Computed values

DFT (r2SCAN) predicts that Pb2TlMn2As2 [I4mm, No. 107] has an enthalpy of formation of -0.2 eV atom⁻¹.
DFT (r2SCAN) predicts that Au2Gd [Fddd, No. 70] has a maximum local magnetic moment of 7.10 μB, a μ_0M of 0.00 T, an absolute spin polarisation at the Fermi level of 0.0 % and a FM stabilisation energy against the most favourable competing order of -4 meV per magnetic atom.
r2SCAN+U+rVV10 predicts that VTiCl4 [P2/m, No. 10] (remark: the magnetic order is undecided) has a maximum local magnetic moment of 2.48 μB, a μ_0M of 0.09 T and a FM stabilisation energy against the most favourable competing order of -35 meV per magnetic atom.
DFT (PBE) gives IrNbSi [F-43m, No. 216] a V/N of 18 Å^3/atom. Experiment gives IrNbSi (Pnma) a volume of 14.76 Å³/atom (diffraction).
DFT (r2SCAN) predicts that PbLi [R-3m, No. 166] has a V/N of 24 Å^3/atom. Measurements on it find a volume of 22.21 Å³/atom (diffraction).
DFT (PBE) gives Al3Co4Mn [Im-3m, No. 229] a ρ of 6.67 g/cm3, an E_compound − E_competing phases of 10 meV atom⁻¹, an E_coh of 4.75 eV atom⁻¹ and a total DOS at the Fermi energy of 0.32 per eV per atom.
DFT (PBE) gives InMg3Er4 [Im-3m, No. 229] (spin-unpolarized) a ρ of 6.75 g/cm3 and a total DOS at the Fermi energy of 1.17 per eV per atom.
r2SCAN+rVV10 predicts that FeMn3Te4 [I-42m, No. 121] has a ρ of 5.05 g/cm3, an E_compound − E_competing phases of 70 meV atom⁻¹ and an E_coh of 3.54 eV atom⁻¹.
DFT (r2SCAN) gives BaTiO3 [P-3m1] a ρ of 5.81 g/cm3 and an E_coh of 6.42 eV atom⁻¹. When BaTiO3 (phase not stated) is measured, the density is 5.9 g/cm³ (described as isotropic).
DFT (r2SCAN) predicts that Mn5F12 [C2/m, No. 12] has a calculated E_g of 0.3 eV.
DFT (PBE) predicts that AlB3O6 [C2] has a V/N of 20 Å^3/atom.
r2SCAN+U predicts that Sr2ZnMoO6 [P21/c] has a V/N of 12 Å^3/atom. As measured, Sr2ZnMoO6 (I4/m) has a volume of 12.46 Å³/atom (diffraction).
r2SCAN+rVV10 gives MnCrAs [P4/nmm, No. 129] a maximum local magnetic moment of 3.95 μB, a μ_0M of 0.00 T, an absolute spin polarisation at the Fermi level of 0.0 % and a FM stabilisation energy against the most favourable competing order of -222 meV per magnetic atom. When it is measured, the ordered moment is 3.14 μB (Cu2Sb type, for Mn, M(II) site, mainly Mn).
r2SCAN+D3 gives SiH4 [C2/c] a ρ of 0.86 g/cm3 and an E_compound − E_competing phases of 2 meV atom⁻¹.
PBE+U linear response, mean field gives FeSr2O4 [I4/mmm, No. 139] (transition: Curie) a MFA Curie temperature from linear-response J_ij of 731 K.
DFT (r2SCAN) predicts that Co2BaGe2 [I4/mmm, No. 139] has an enthalpy of formation of -0.3 eV atom⁻¹.
DFT (r2SCAN) gives Cs2As4O7 [C2, No. 5] an enthalpy of formation of -1.5 eV atom⁻¹.
DFT (r2SCAN) gives Na2MnSO4F2 [P-1, No. 2] a maximum local magnetic moment of 4.17 μB, a μ_0M of 0.00 T and a FM stabilisation energy against the most favourable competing order of -9 meV per magnetic atom.
DFT (r2SCAN) predicts that RuBeP [F-43m] has a magnetization M of 0.0 μB/atom.
hybrid DFT (HSE06) gives SiS2-type beryllium chloride a calculated lowest direct bandgap of 8.06 eV.
DFT (r2SCAN) predicts that Al8Mn9Ce2 [R-3m, No. 166] has a V/N of 17 Å^3/atom.
r2SCAN+U predicts that Cr2MgSiO6 [P-1, No. 2] has a V/N of 10 Å^3/atom.
DFT (r2SCAN) gives CdCuPt2 [P4/mmm, No. 123] (spin-unpolarized) a ρ of 15.50 g/cm3, an E_coh of 4.36 eV atom⁻¹ and a total DOS at the Fermi energy of 0.362 per eV per atom.
DFT (r2SCAN) predicts that Cu2HgS2 [C2] (no spin) has an enthalpy of formation of -0.2 eV atom⁻¹.
DFT (r2SCAN) predicts that HgCdB4O8 [P-4] has a ρ of 6.08 g/cm3 and an E_coh of 5.54 eV atom⁻¹.
spin-polarised G0W0@HSE06 gives CoAgF3 [P21/m, No. 11] (start: HSE06) a HSE06+G0W0 offset of the lowest empty d level above the conduction band minimum of 2.56 eV.
r2SCAN+rVV10 predicts that TcAl4ZnS8 [Pmn21, No. 31] has an enthalpy of formation of -1.1 eV atom⁻¹.
DFT (PBE) predicts that TaNa2SbO6 [Fm-3m, No. 225] has a calculated lowest direct bandgap of 2.86 eV.
DFT (r2SCAN) predicts that Eu2RhH4 [I4/mmm] has a ρ of 7.47 g/cm3, an E_compound − E_competing phases of 47 meV atom⁻¹, an E_coh of 3.34 eV atom⁻¹ and a total DOS at the Fermi energy of 0.83 per eV per atom.
DFT (r2SCAN) gives GdCuSb2 [P4/nmm] a K_0 of 74 GPa.
r2SCAN+rVV10 gives SnAg2RaSe4 [I222, No. 23] a magnetization M of 0.0 μB/atom.
DFT (r2SCAN) predicts that KLi4Eu2Sb4 [Immm] has a maximum local magnetic moment of 6.81 μB, a μ_0M of 0.00 T, an absolute spin polarisation at the Fermi level of 0.0 % and a FM stabilisation energy against the most favourable competing order of -3 meV per magnetic atom.